Simulation summary

ordered In<sub>0.2</sub>Sc<sub>0.8</sub>N (space group #87); DFT-r2SCAN; m<sub>e</sub>*: 0.52 mₑ
ZrSnSe<sub>2</sub>S<sub>2</sub> (space group #81); HSE06@PBE; computed bandgap: 2.06 eV
HfW<sub>2</sub>N (space group #129); r2SCAN-L; near-Fermi-level density of states (DOS, window half-width ≈ 0.2 eV): 0.468 states/eV per atom
SiCl3 (space group R-3), at 0.5 GPa; DFT (LDA); volume per atom: 24.6 Å^3/atom
Cs3TaS4 (space group I-42m); MACE-MPA-0 (machine-learned potential); volume per atom: 43.6 Å^3/atom [experiment: Cs3TaS4 (Pnma): volume = 35.46 Å³/atom (153 K, diffraction)]
Y<sub>6</sub>Ag<sub>4</sub>AlGa (space group #12), +2.4% (010) biaxial strain; DFT-HSE06; computed bandgap: 0.00 eV
Al4NSb3 (space group Cm); BLYP; formation energy: -0.37 eV per atom
V<sub>3</sub>Ta<sub>4</sub> (space group #148); PET-OMAD-S (machine-learned potential) (remark: without LO-TO splitting); highest-frequency Γ mode without LO–TO splitting: 227 cm⁻¹